Calculated properties

Ca2H2BrI (space group P4mm); HSEsol; calculated smallest direct gap 4.747 eV
thortveitite-type indium germanate, biaxially strained by +1.5% in the (001) plane, cell otherwise fixed; LDA; calculated smallest direct gap 1.739 eV [expt.: unstrained In2Ge2O7 (C2/m): band gap 4.43 eV]
GaSeS (space group Pmna); LDA; calculated smallest direct gap 1.869 eV
Cs2Cd2SnTe4 (space group C2/m), -3% [100] uniaxial strain; HISS; calculated smallest direct gap 2.312 eV
SrGa2H6 (space group R3m), on the lattice of RaGa2H6; HSE06+D3(BJ); calculated smallest direct gap 2.711 eV
AlTe (aluminum monotelluride) (space group R-3m), initial symmetry C2/m; r2SCAN50; calculated smallest direct gap 4.400 eV
Sc2InAl2N5 (space group C2/m); HISS; calculated smallest direct gap 3.852 eV
SrAl2O4 (space group Pnma), at 2.5 GPa; DD-r2SCANH; calculated smallest direct gap 7.822 eV [expt.: SrAl2O4 (P21) at ambient pressure: optical gap 6.5 eV (onset of fundamental absorption in VUV spectra)]
CaSc2TiO6 (space group R-3); DSH; calculated smallest direct gap 7.119 eV
Cd3HgS2Se2 (space group R3m); MN15; calculated smallest direct gap 2.285 eV
Ga4AlSb5 (space group Imm2); r2SCAN; calculated smallest direct gap 0.670 eV [expt.: Al0.2Ga0.8Sb (alloy, F-43m): band gap 0.94 eV (300 K, cast ingot, p-type 8.6e17 to 2.8e18 cm-3, optical)]
CaInI3 (space group Cmcm); GW (G₀W₀@r2SCAN); calculated smallest direct gap 4.706 eV